Simulation summary

Within r2SCAN+U, Na2SrMnV2O8 [P21/c] is found to have a K/μ of 1.95, a longitudinal sound velocity vL of 5.68 km s⁻¹, a shear sound velocity of 3.13 km s⁻¹, an average acoustic velocity of 3.49 km s⁻¹, a characteristic Debye temperature Θ of 441 K and a minimum lattice thermal conductivity of 1.2 W m⁻¹ K⁻¹.
Within r2SCAN, V5Cr [Cmmm] (remark: metallic, and in good metals electrons carry most of the heat) is found to have a K/μ of 5.10, a longitudinal sound velocity vL of 5.63 km s⁻¹, a shear sound velocity of 2.22 km s⁻¹, an average acoustic velocity of 2.51 km s⁻¹, a characteristic Debye temperature Θ of 319 K and a minimum lattice thermal conductivity of 1.0 W m⁻¹ K⁻¹.
CaZr(BO3)2 (calcium zirconium borate) [R-3] was studied in r2SCAN, where its K/μ equals 2.09, its longitudinal sound velocity vL equals 7.43 km s⁻¹, its shear sound velocity equals 4.02 km s⁻¹, its average acoustic velocity equals 4.48 km s⁻¹, its characteristic Debye temperature Θ equals 594 K and its minimum lattice thermal conductivity equals 1.7 W m⁻¹ K⁻¹.
Within r2SCAN, SrMg3Al2 [C2/m] (remark: metallic, and in good metals electrons carry most of the heat) is found to have a K/μ of 1.64, a longitudinal sound velocity vL of 5.51 km s⁻¹, a shear sound velocity of 3.19 km s⁻¹, an average acoustic velocity of 3.54 km s⁻¹, a characteristic Debye temperature Θ of 358 K and a minimum lattice thermal conductivity of 0.76 W m⁻¹ K⁻¹.
Mn2VO5 [C2/c] was studied in r2SCAN+U, where its K/μ equals 2.05, its longitudinal sound velocity vL equals 6.77 km s⁻¹, its shear sound velocity equals 3.68 km s⁻¹, its average acoustic velocity equals 4.11 km s⁻¹, its characteristic Debye temperature Θ equals 530 K and its minimum lattice thermal conductivity equals 1.5 W m⁻¹ K⁻¹.
Within r2SCAN, Ti2MnGa [P4/mmm] (remark: metallic, and in good metals electrons carry most of the heat) is found to have a K/μ of 1.93, a longitudinal sound velocity vL of 6.51 km s⁻¹, a shear sound velocity of 3.60 km s⁻¹, an average acoustic velocity of 4.01 km s⁻¹, a characteristic Debye temperature Θ of 493 K and a minimum lattice thermal conductivity of 1.3 W m⁻¹ K⁻¹.
Within r2SCAN+rVV10, C5H4AgF3N2O3S [C2/c] is found to have a K/μ of 2.26, a longitudinal sound velocity vL of 3.03 km s⁻¹, a shear sound velocity of 1.60 km s⁻¹, an average acoustic velocity of 1.79 km s⁻¹, a characteristic Debye temperature Θ of 236 K and a minimum lattice thermal conductivity of 0.68 W m⁻¹ K⁻¹.
Hf2NbZn6 [P6/mmm] was studied in r2SCAN (remark: metallic, and in good metals electrons carry most of the heat), where its K/μ equals 1.56, its longitudinal sound velocity vL equals 4.99 km s⁻¹, its shear sound velocity equals 2.93 km s⁻¹, its average acoustic velocity equals 3.25 km s⁻¹, its characteristic Debye temperature Θ equals 383 K and its minimum lattice thermal conductivity equals 0.95 W m⁻¹ K⁻¹.
La3MnAlS7 [P63] was studied in r2SCAN, where its K/μ equals 2.00, its longitudinal sound velocity vL equals 4.83 km s⁻¹, its shear sound velocity equals 2.65 km s⁻¹, its average acoustic velocity equals 2.95 km s⁻¹, its characteristic Debye temperature Θ equals 309 K and its minimum lattice thermal conductivity equals 0.70 W m⁻¹ K⁻¹.
Within r2SCAN, La6O5N [C2/m] (remark: metallic, and in good metals electrons carry most of the heat) is found to have a K/μ of 2.00, a longitudinal sound velocity vL of 5.46 km s⁻¹, a shear sound velocity of 2.99 km s⁻¹, an average acoustic velocity of 3.33 km s⁻¹, a characteristic Debye temperature Θ of 384 K and a minimum lattice thermal conductivity of 0.95 W m⁻¹ K⁻¹.
Within r2SCAN, Sc3CrMn8 [P1] (remark: metallic, and in good metals electrons carry most of the heat) is found to have a K/μ of 1.17, a longitudinal sound velocity vL of 5.06 km s⁻¹, a shear sound velocity of 3.20 km s⁻¹, an average acoustic velocity of 3.52 km s⁻¹, a characteristic Debye temperature Θ of 410 K and a minimum lattice thermal conductivity of 0.97 W m⁻¹ K⁻¹.
TeO2 (tellurium dioxide) [Ima2] was studied in r2SCAN, where its K/μ equals 1.42, its longitudinal sound velocity vL equals 3.55 km s⁻¹, its shear sound velocity equals 2.14 km s⁻¹, its average acoustic velocity equals 2.37 km s⁻¹, its characteristic Debye temperature Θ equals 275 K and its minimum lattice thermal conductivity equals 0.66 W m⁻¹ K⁻¹. Measurements on TeO2 (P41212) find a transverse speed of sound of 0.617 km/s (slow shear wave). Measurements on TeO2 (P43212) find a mean speed of sound of 1.907 km/s (single crystal, 303 K). Measurements on TeO2 (tetragonal, P41212) find a longitudinal speed of sound of 3.512 km/s (298 K, Hill average from single-crystal constants, ultrasonic pulse) and a Debye temperature of 232 K (single crystal, from elastic constants extrapolated to 0 K, ultrasonic elastic constants).
Th2Al2C3 [Pnnm] was studied in r2SCAN (remark: metallic, and in good metals electrons carry most of the heat), where its K/μ equals 1.34, its longitudinal sound velocity vL equals 5.98 km s⁻¹, its shear sound velocity equals 3.66 km s⁻¹, its average acoustic velocity equals 4.04 km s⁻¹, its characteristic Debye temperature Θ equals 480 K and its minimum lattice thermal conductivity equals 1.2 W m⁻¹ K⁻¹.
Er2S3 (erbium sesquisulfide) [Pnma] was studied in r2SCAN, where its K/μ equals 1.85, its longitudinal sound velocity vL equals 4.71 km s⁻¹, its shear sound velocity equals 2.64 km s⁻¹, its average acoustic velocity equals 2.94 km s⁻¹, its characteristic Debye temperature Θ equals 318 K and its minimum lattice thermal conductivity equals 0.73 W m⁻¹ K⁻¹.
Within r2SCAN, Y3C4 [P4/mnc] (remark: metallic, and in good metals electrons carry most of the heat) is found to have a K/μ of 1.59, a longitudinal sound velocity vL of 6.66 km s⁻¹, a shear sound velocity of 3.90 km s⁻¹, an average acoustic velocity of 4.32 km s⁻¹, a characteristic Debye temperature Θ of 521 K and a minimum lattice thermal conductivity of 1.3 W m⁻¹ K⁻¹.
ScHfRhIr [F-43m] was studied in r2SCAN (remark: metallic, and in good metals electrons carry most of the heat), where its K/μ equals 6.53, its longitudinal sound velocity vL equals 4.20 km s⁻¹, its shear sound velocity equals 1.50 km s⁻¹, its average acoustic velocity equals 1.70 km s⁻¹, its characteristic Debye temperature Θ equals 197 K and its minimum lattice thermal conductivity equals 0.61 W m⁻¹ K⁻¹.